Computed values

According to PBE+U, FeDyO$_3$ orthoferrite (remark: in its own antiferromagnetic order; 4f moments left out) has a net moment of 0.00 μB per atom.

At the r2SCAN meta-GGA level, rhombohedral NaBO$_2$ in R-3c shows a volume of 10.8 Å³ per atom. As measured, it has a volume of 11.08 Å³/atom (diffraction).